monoclinic ordered BePbP<sub>1.5</sub>Sb<sub>0.5</sub> (C2)
functional: HSE06
average volume per atom: 22.5 Å^3/atom

PbCd2Se3 (P3m1)
functional: PET-OMAD-S (machine-learned potential)
formation energy: -0.46 eV/atom

trigonal RbNaPtF<sub>6</sub> (P312)
functional: SOGGA
remark: without LO-TO splitting
top zone-centre optical mode: 585 cm⁻¹

CdGa2O4 (P-42m), +2.4% biaxial strain in the (001) plane, other dimensions held
functional: r2SCAN+D4
energy difference ΔE with respect to the unstrained lattice: 10.98 meV per atom
direction-averaged in-plane stress σ<sub>ip</sub> (positive for tension): 5.055 GPa

Sn2F3Br (Cmcm)
functional: PBEsol
m<sub>e</sub>*: 0.47 mₑ

pyrite-type SiO2 (Pa-3), at 3 GPa
functional: BKS (force field)
min. optical phonon freq. at Γ (imag. as negative): 307.9 cm⁻¹

monoclinic Ti<sub>3</sub>NbSi<sub>8</sub> (Cm)
functional: r²SCAN
average volume per atom: 14.3 Å^3/atom

CdZn3O4 (P-4m2)
functional: r2SCAN0
calculated direct band gap: 2.773 eV
observed: CdZn3O4 (alloy, P63mc): band gap 2.46 eV (film, near-band-edge luminescence)

orthorhombic TaW<sub>3</sub> (Immm), +1% isotropic strain within the (001) plane
functional: PET-OMAD-S (machine-learned potential)
energy difference ΔE with respect to the unstrained lattice: 3.864 meV per atom
direction-averaged in-plane stress σ<sub>ip</sub> (positive for tension): 3.807 GPa

ScMnCo4 (F-43m)
functional: LDA
mean density of states in a window of roughly ±0.4 eV centred on E<sub>F</sub>: 1.243 states/eV per atom
spin polarisation in the vicinity of the Fermi level: -42.43 %
maximum atom-resolved spin moment: 3.404 Bohr magnetons

Ta7Mo (Cmmm)
functional: TM
average volume per atom: 17.6 Å^3/atom

Ta3W2 (I4/mmm)
functional: r²SCAN
calculated band gap: 0.00 eV

MgK2ZnF6 (Fm-3m)
functional: r²SCAN
average volume per atom: 12.9 Å^3/atom

monoclinic ordered SnSe<sub>0.75</sub>S<sub>0.25</sub> (Cm)
functional: PET-MAD-S 1.6 (machine-learned potential)
remark: doubtful: it includes the strain energy of another functional's geometry
formation energy: -0.45 eV/atom

InGaAl4N3P3 (Cm), -1.5% uniaxial strain along [100]
functional: PBEsol
calculated direct band gap: 0.439 eV

monoclinic Li<sub>3</sub>SbSe<sub>3</sub>S (Cm)
functional: evGW@r2SCAN
calculated band gap: 3.77 eV

orthorhombic TaV<sub>2</sub>MoP<sub>4</sub> (Pmm2)
functional: PBEsol
formation energy: -0.90 eV/atom

rhombohedral ordered MgIn<sub>1.5</sub>Al<sub>0.5</sub>O<sub>4</sub> (R-3m)
functional: PBEsol
m<sub>e</sub>*: 0.27 mₑ

trigonal ordered MgSe<sub>0.5</sub>Te<sub>0.5</sub> (P3m1), external pressure of 3 GPa
functional: PBEsol
average volume per atom: 27.7 Å^3/atom

orthorhombic Sr<sub>3</sub>SnO<sub>4</sub> (Amm2)
functional: PBEsol
m<sub>e</sub>*: 1.12 mₑ

hexagonal HfB<sub>2</sub>
functional: PET-OMAD-S (machine-learned potential)
average volume per atom: 9.8 Å^3/atom
observed: volume 9.90 Å³/atom (diffraction)

LuScS2Br2 (Pmm2)
functional: r2SCAN+D3(BJ)
average volume per atom: 26.5 Å^3/atom

VS2 (R-3m)
functional: HSE06+D3(BJ)
average volume per atom: 17.1 Å^3/atom

tetragonal LuIn<sub>2</sub>Al (P4/mmm)
functional: vdW-DF2
formation energy: -0.16 eV/atom